DFT results

formula  symmetry  case  method  result  expt.
h-TiAl2  -  -3.6% equibiaxial strain in (001), other strain components zero  EAM (force field)  frequency of the lowest Γ-point optical mode (negative values denote imaginary frequencies) 236.2 1/cm  -
scheelite-type calcium molybdate  -  -  GW (G₀W₀@PBE)  calculated smallest valence-to-conduction band gap at the same k-point 5.358 eV  band gap = 4.5 eV (tetragonal scheelite, single crystal, optical absorption)
ordered ZnS0.75Se0.25  P3m1  [11-20] axis strained uniaxially by +2%  HSE06@PBE  calculated bandgap 2.64 eV  -
Na5InS4  P21/m  (010) biaxial strain, ε = -0.75%  PBEsol  first-shell In bond distance (max.) 2.491 Å; out-of-plane strain normal to (010) 0.672 %  -